Computed values

Formula	Space group	System	expt.	Method	Formation energy [eV/atom]
La3In	P63/mmc	-	-	DFT (PBE)	-0.29
KCaP	P4/nmm	-	-	r2SCAN meta-GGA	-0.97
Cr3Si-type Mo3Os	-	-	-	r2SCAN meta-GGA	0.01
half-Heusler ZrRhSb	-	-	-	HSE06+D3	-1.32
La2CCl	R-3m	-	-	r2SCAN meta-GGA	-1.26
delta-K3AlF6	-	-	K3AlF6 (I41/a): formation enthalpy -3358.1 kJ/mol	r2SCAN meta-GGA	-3.42
KCdAs	P63/mmc	-	-	r2SCAN+rVV10	-0.52
Cs2SnF6	P-3m1	-	-	r2SCAN meta-GGA	-3.02
Nb4NiGe	P4/mcc	-	-	r2SCAN meta-GGA	-0.30
L11 CoPt	-	-	CoPt (P4/mmm): formation enthalpy -26.8 kJ/mol (ordered)	r2SCAN meta-GGA	-0.05
ErNiH3	Pm-3m	-	-	r2SCAN meta-GGA	-0.49
Ta4NiGe	P4/mcc	-	-	r2SCAN meta-GGA	-0.32
MgSnF6	Fm-3m	-	-	DFT (PBEsol)	-2.90
reidite (ZrSiO4)	I41/a	-	ZrSiO4 (zircon, I41/amd): formation enthalpy -2033.4 kJ/mol	r2SCAN meta-GGA	-3.35
Li2SiF6	P321	-	formation enthalpy -688.9 kcal/mol (298 K)	r2SCAN+rVV10	-3.42
fluorite-type ScH2	Fm-3m	-	formation enthalpy -0.693 eV per atom	r2SCAN meta-GGA	-0.75
BiScO3	R3c	-	-	r2SCAN meta-GGA	-2.54
YCuS2	P3m1	-	-	r2SCAN meta-GGA	-1.60
InAl3	Pm-3m	-	-	r2SCAN meta-GGA	0.18
FeBi2	I4/mcm	no spin	-	r2SCAN meta-GGA	0.73
Sc5Pt9Si7	P-6	-	-	r2SCAN meta-GGA	-1.19
double perovskite Sr2AlNbO6	-	-	-	r2SCAN meta-GGA	-3.31
YPd2Al	Fm-3m	-	-	r2SCAN meta-GGA	-0.86
K4BeAs2	R-3m	-	-	r2SCAN+rVV10	-0.55